{"formula": "wurtzite gallium(III) phosphide", "case": "ε_biax = -0.75% in the (101̄0) plane", "lab value": "GaP (P63mc): band gap = 2.19 eV (nanostructure, film, 10 K, photoluminescence excitation)", "xc": "HSE06", "theoretical minimum direct band gap [eV]": 2.114}
{"formula": "Cu₂Mg₂Ba₃As₄", "sg": "#164", "xc": "PBE0", "theoretical minimum direct band gap [eV]": 1.895}
{"formula": "CdMgO₂", "sg": "#160", "case": "at 4 gigapascals", "xc": "GW (G₀W₀@r²SCAN)", "theoretical minimum direct band gap [eV]": 2.289}
{"formula": "MgBa₂F₆", "sg": "#164", "xc": "r²SCAN+D4", "theoretical minimum direct band gap [eV]": 8.502}
{"formula": "CsNO2", "sg": "Amm2", "xc": "HSEsol", "theoretical minimum direct band gap [eV]": 4.506}
{"formula": "Sn₂ZnO₅", "sg": "#63", "xc": "r2SCAN", "theoretical minimum direct band gap [eV]": 1.836}
{"formula": "RbCs₃Se₂", "sg": "#115", "xc": "HSE06", "theoretical minimum direct band gap [eV]": 2.629}
{"formula": "chalcopyrite ZnSiP2", "sg": "I-42d", "case": "+0.8% uniaxial strain along [100]", "lab value": "unstrained ZnSiP2 (chalcopyrite, I-42d): smallest direct gap = 2.96 eV (298 K, at Gamma)", "xc": "HSE06", "theoretical minimum direct band gap [eV]": 1.996, "strain energy E_s [meV/atom]": 0.382, "tension-positive uniaxial stress [GPa]": 0.863}
{"formula": "Sn4SSeTe2", "sg": "R3m", "xc": "HSE06", "theoretical minimum direct band gap [eV]": 0.384}
{"formula": "HgZnSSe", "sg": "P3m1", "xc": "LAK", "theoretical minimum direct band gap [eV]": 0.540}
{"formula": "Cd₂MgSeSTe", "sg": "#8", "case": "ε_biax = +2% in the (001) plane", "xc": "HSE06", "theoretical minimum direct band gap [eV]": 1.946, "strain energy E_s [meV/atom]": 4.165, "⟨σ_∥⟩ (tension positive) [GPa]": 1.150}
{"formula": "ZnCu₂SiS₂Se₂", "sg": "#5", "xc": "r2SCAN", "theoretical minimum direct band gap [eV]": 1.238}
{"formula": "Ga3BP4", "sg": "P-4m2", "xc": "r²SCAN0", "theoretical minimum direct band gap [eV]": 2.211}
{"formula": "h-boron nitride", "case": "ε_biax = +2.4% in the (0001) plane", "lab value": "BN (hexagonal layered, P63/mmc): smallest direct gap = 6.36 eV (film, 300 K, photocurrent excitation spectroscopy)", "xc": "MN15", "theoretical minimum direct band gap [eV]": 7.364}
{"formula": "SnCaKRbO₄", "sg": "#10", "case": "ε_biax = +1.5% in the (001) plane", "xc": "HISS", "theoretical minimum direct band gap [eV]": 4.569}
{"formula": "W₂OF₈", "sg": "#12", "xc": "r²SCAN+rVV10", "theoretical minimum direct band gap [eV]": 0.271}